Relaxed structures from a DFT study of As on S's site in CdS (P63mc)

They can include metastable forms and reference structures, such as a clean host or a free molecule. Learned potentials proposed many of the starting structures, and made any amorphous part.

A periodic cell (AsCd24S23, charge +4, atomic moments summing to 0.5 μB), relaxed in r2SCAN+rVV10:
48
Lattice="8.2872 0 -6.7361 -4.1436 7.1769 -6.7361 4.1436 7.1769 6.7361" pbc="T T T"
As 3.454 7.849 -11.946
Cd 4.246 4.764 -10.024
S 4.155 4.763 -7.551
S 6.214 8.438 -7.516
S 2.063 8.334 -7.448
Cd 6.132 12.771 -7.033
Cd -2.055 6.023 -6.755
Cd 4.127 2.421 -6.697
Cd 2.137 5.947 -6.65
Cd 6.14 6.035 -6.728
Cd 0.007 9.603 -6.664
Cd 4.122 9.557 -6.74
Cd 8.318 9.55 -6.678
S 6.381 13.287 -4.375
S 4.111 2.543 -4.196
S -2.124 6.083 -4.227
S 2.134 6.121 -4.155
S 6.106 6.08 -4.223
S 0.146 9.644 -4.163
S 4.231 9.69 -4.231
S 8.281 9.59 -4.13
Cd 0.027 5.029 -3.45
Cd 2.178 1.197 -3.347
Cd 8.229 5.336 -3.326
Cd 6.186 8.434 -3.301
Cd 2.228 8.477 -3.264
Cd 0.1 12.003 -3.325
Cd 4.116 4.886 -3.246
Cd -1.572 8.24 -3.164
Cd 3.948 11.894 -3.191
Cd 5.762 1.18 -3.068
Cd 0.047 2.555 -1.131
S 8.105 4.719 -0.935
S -0.048 4.979 -0.884
S 2.112 1.232 -0.799
S 4.16 4.778 -0.763
S 6.254 8.4 -0.786
S 0.081 11.919 -0.814
S 2.151 8.42 -0.714
S 4.184 12.002 -0.738
S 10.521 8.263 -0.353
Cd 2.1 5.977 -0.057
Cd 6.162 6.038 0.035
Cd 4.229 9.615 0.085
S 2.144 5.928 2.524
S 6.272 6.045 2.542
S 4.215 9.686 2.726
Cd 2.122 8.381 2.806
